- SrPt2ZnMg [I-4m2]: hybrid DFT (HSE06) DOS within ~0.2 eV of EF 0.306 states/eV per atom
- Zn2Ge [No. 225]: DFT (LDA) bulk modulus 80 GPa
- PdIrLa2 [No. 38]: PET-OMat-S (machine-learned potential) arithmetic mean of the Voigt and Reuss shear moduli 18.97 GPa, aggregate Young's modulus Y (VRH) 52.59 GPa, Poisson's ratio (Voigt–Reuss–Hill average) 0.386, aggregate compressional wave velocity VP 3.261 km s⁻¹, shear sound speed (polycrystalline) 1.405 km s⁻¹, ΘD (elastic) 161.8 K
- ScHfTi4 [P-6]: PET-OMAD-S (machine-learned potential) E_f 0.05 eV atom⁻¹
- In3GaP4 [Pmm2], on the lattice of In3GaAs4: DFT (r2SCAN) average nearest-neighbor distance 2.547 angstrom, average distance from the P site to its 4 nearest neighbors 2.599 angstrom
- ScIn2YN4 [R3m]: mBEEF average electron effective mass 0.44 m_e
- TlScLi2S2Se2 [No. 1]: GW (G0W0 from r2SCAN) calculated band-gap energy 3.06 eV
- Lu2Ac2Te5S [No. 8], (010) biaxial strain, ε = -1.6%: DFT (r2SCAN) largest Te–ligand distance in the first coordination shell 3.552 angstrom, perpendicular strain ε⊥ along the (010) normal 1.038 %
- CuNiMn [No. 107]: DFT-PBEsol DOS within ~0.2 eV of EF 0.677 states/eV per atom, avg. Fermi velocity vF 2.829 10⁵ m/s, spin polarization ratio near the Fermi energy 3.01 %, maximum local spin moment 3.171 Bohr magnetons
- WSrCa2O6 [No. 12]: Hartree-Fock bulk modulus 117 GPa
- Al2Se5 [No. 87]: PBEsol+D3(BJ)-ATM wavenumber of the lowest-lying optical phonon at the Brillouin zone centre (negative if imaginary) 99.76 cm-1, direction-averaged optical dielectric constant 11.29, polarization-averaged long-wavelength refractive index 3.361, optical birefringence (extraordinary minus ordinary) -0.904
- LuScV2O8 [I-4m2]: hybrid DFT (HSE06) maximum phonon frequency at Γ (simulation cell) 964.4 cm-1, mixing energy relative to ScVO4 and LuVO4 in the I41/amd structure 9.093 meV atom⁻¹
- WSc3O [No. 221]: DFT (LDA) DOS within ~0.2 eV of EF 0.517 states/eV per atom, arithmetic mean of the Voigt and Reuss shear moduli 76.66 GPa, aggregate Young's modulus Y (VRH) 195.8 GPa, elastic stiffness c11 224.6 GPa, elastic stiffness c12 106.8 GPa, elastic stiffness c44 91.44 GPa
- Cd5SeTe4 [Imm2]: DFT-PBEsol shear sound speed (polycrystalline) 1.571 km s⁻¹, ΘD (elastic) 164.1 K
- ZrNi2Al [P63/mmc]: DFT-PBEsol (remark: without LO-TO splitting) top zone-centre optical mode 359 cm-1
- In4AlAs5 [I-4]: PET-OMat-S (machine-learned potential) wavenumber of the lowest-lying optical phonon at the Brillouin zone centre (negative if imaginary) 61.61 cm-1, directionally averaged lattice thermal conductivity κL at 300 K 12.22 W m⁻¹ K⁻¹, κL (⊥ c, 300 K) 12.58 W m⁻¹ K⁻¹, c-axis phonon thermal conductivity κph at T = 300 K 11.52 W m⁻¹ K⁻¹, κl,avg (300 K, no isotope scattering) 12.23 W m⁻¹ K⁻¹
- AlNaSe2 [No. 15], +1.6% biaxial strain parallel to (001), zero out-of-plane strain: DFT (r2SCAN) (remark: without LO-TO splitting) top zone-centre optical mode 420 cm-1
- Y2SSe2 [No. 71]: TASK directional harmonic mean hole mass ⟨1/mh*⟩⁻¹ 0.507 m_e
- Hg2Cd3MgSe6 [No. 156]: PET-OMAD-S (machine-learned potential) E_f -0.55 eV atom⁻¹
- AgNCO [P21/m], -3% uniaxial strain along [100]: r2SCAN+D3(BJ)-ATM cell volume per atom 14.1 Å³ per atom [lab value: unstrained AgNCO (P21/m): volume = 14.89 Å³/atom (diffraction)]
- Sr2CuSn3 [Cm]: rev-vdW-DF2 calculated band-gap energy 0.00 eV
- MoSi2-type Zr2Pd [I4/mmm], +3% shear strain between [110] and [001]: DFT-PBEsol wavenumber of the lowest-lying optical phonon at the Brillouin zone centre (negative if imaginary) 113.5 cm-1
- Zr2YN3 [No. 139]: SevenNet-0 (machine-learned potential) (remark: without LO-TO splitting) top zone-centre optical mode 464 cm-1
- Co5Mg [No. 189]: DFT (r2SCAN) (remark: doubtful: it relaxed to a cell whose proportions differ from the given one's by over 8%) DOS within ~0.2 eV of EF 0.849 states/eV per atom, spin polarization ratio near the Fermi energy -70.29 %, maximum local spin moment 1.975 Bohr magnetons